DFT results

[mBJ] HgAg2I4 (I-42m): computed Eg (direct) = 2.160 eV [expt.: HgAg2I4 (I-4): band gap 2.45 eV (nanostructure, diffuse reflectance)]
[DFT-HSE06] InN3ScY (#156), -3% isotropic strain within the (0001) plane: computed Eg (direct) = 2.858 eV
[DFT-HSE06] BrF2Rb (#194): computed Eg (direct) = 4.627 eV
[DFT-r2SCAN] Cs2AuAs (Cmcm), +1.5% biaxial strain in the (001) plane: computed Eg (direct) = 1.242 eV
[HSEsol+SOC] Si4Ge3Sn (Pm): computed Eg (direct) = 0.386 eV
[r²SCAN+D4] CaMg3Se4 (#8), at a pressure of 3 GPa: computed Eg (direct) = 2.557 eV
[r²SCAN+D3(BJ)] GeP4SiZn2 (#82), with the lattice vectors of Zn2GeSiAs4: computed Eg (direct) = 1.557 eV
[M11] AlIrRuTi (#216): computed Eg (direct) = 5.065 eV
[evGW0@r²SCAN] CaO6OsRu (#149): computed Eg (direct) = 0.558 eV
[HISS] AgCuGeS4Zn (#82), +3.38% [110]/[001] shear strain: computed Eg (direct) = 2.247 eV, strain energy per atom = 2.752 meV per atom, shear stress τ = 1.304 GPa
[DFT-HSE06] chalcopyrite GeMgP2, -1% isotropic strain within the (100) plane: computed Eg (direct) = 2.035 eV, strain energy per atom = 1.481 meV per atom, avg. in-plane stress (+ = tension) = -1.087 GPa [expt.: unstrained GeMgP2 (sphalerite, F-43m): band gap 2.0 eV]
[DD-r²SCANH] AsBeNa (#194): computed Eg (direct) = 2.594 eV
[GW (G₀W₀@PBE)] CClN (#59), at a pressure of 6 GPa: computed Eg (direct) = 8.478 eV
[DFT-HSE06] BiO6SbZn2 (#148): computed Eg (direct) = 3.700 eV
[HISS] BaPb2 (#62) (remark: doubtful: the gap is so narrow that the bands may be crossed or inverted): computed Eg (direct) = 0.433 eV
[DFT-HSE06] Zr2SnS6 (P-3m1): computed Eg (direct) = 2.446 eV